DFT results

Crystal; Space group; Case; Method; Remark; Result; lab value
ZrTiTe4; P-3m1; -; rev-vdW-DF2; -; density of states within about 0.2 eV of the Fermi level 0.404 states/eV per atom; -
Nb5O12; C2; -; PBE; -; "shortest distance from Nb to its first shell of neighbours 1.836 Å; longest distance from Nb to its first shell of neighbours 2.167 Å"; -
In₄AlP₅ (indium aluminum phosphide); R3m, #160; -1% uniaxial strain along [0001]; r2SCAN+rVV10; -; mean electron mass 0.11 m_e; -
intermetallic Ni₂CuSn; P3m1, #156; -; PBE; -; volume 13 Å³/atom; Ni2CuSn (Fm-3m): volume = 13.05 Å³/atom (diffraction)
HfWO₅ (hafnium tungsten oxide); Pmn2₁, #31; -1.5% uniaxial strain along [100]; RPBE; doubtful; hole mass (harmonic mean over directions) 1.581 m_e; -
SnSi₃Ge₄; Cm, #8; Cm order with 33% unlike pairs; CHGNet 0.3.0 (machine-learned potential); -; volume 24 Å³/atom; -
intermetallic Ni₃Cd₄; C2/m, #12; -; PBE; -; volume 18 Å³/atom; -
BaSrTi₂O₆ (barium strontium titanium oxide); Cm, #8; +4.5% biaxial strain in the (001) plane, other dimensions held; r2SCAN; -; static permittivity 338; unstrained Ba0.5Sr0.5TiO3 (alloy, Pm-3m): static permittivity = 1077 (RLC bridge at 1 kHz)